At the r2SCAN meta-GGA level, Li2BeTiO4 [C2221] shows a volume per atom of 10.0 Å³/atom.

According to r2SCAN+U, Co2O3Rb [Cc] has a volume per atom of 14.4 Å³/atom.

At the r2SCAN meta-GGA level, AuLiLuMg [F-43m] shows a volume per atom of 19.4 Å³/atom.

As measured, AuBiSr (P63/mmc) has a volume of 28.80 Å³/atom (diffraction). According to GGA-PBE, AuBiSr [P6_3mc] has a volume per atom of 30.5 Å³/atom.

According to r2SCAN+U+rVV10, Cl12FeLiW3 [P2] has a volume per atom of 22.9 Å³/atom.

Measurements on CoO2 (Cm) find a volume of 10.12 Å³/atom (diffraction). According to r2SCAN+U, CdI2-type cobalt dioxide has a volume per atom of 10.5 Å³/atom.

At the r2SCAN+rVV10 level, Br4Cs2I2Sn [P4_2/mnm] shows a volume per atom of 37.8 Å³/atom.

In experiments on Ni4ScSn (F-43m), the volume is 13.67 Å³/atom (diffraction). At the r2SCAN meta-GGA level, Ni4ScSn [F-43m] shows a volume per atom of 13.3 Å³/atom.

According to r2SCAN meta-GGA, Ti2Ta3P3 [P63/mcm] has a volume per atom of 14.6 Å³/atom.

At the GGA-PBE level, Li2O6TeTi [Pnn2] shows a volume per atom of 10.8 Å³/atom.

At the r2SCAN+D4 level, Lu(OH)3 (lutetium hydroxide) [P1] shows a volume per atom of 9.8 Å³/atom.

According to r2SCAN meta-GGA, Fe2Na3O4 [C2/c] has a volume per atom of 12.6 Å³/atom.